Calculated properties

Ti1 Zr4 [R3̄m] by MACE-MPA-0 (machine-learned potential) -> volume 22.2 Å³/atom
Lu1 O4 W1 [P2/c], at 15 GPa by PET-OMAD-S (machine-learned potential) -> volume 10.8 Å³/atom
As4 Si1 Sn1 Zn2 [I4̄2m] by HSE06 -> volume 23.4 Å³/atom
rhombohedral LaAlO₃, -1.6% uniaxial strain along [0001] by PBEsol -> volume 10.7 Å³/atom; vs observed: unstrained LaAlO3 (R-3c): volume = 11.05 Å³/atom (diffraction)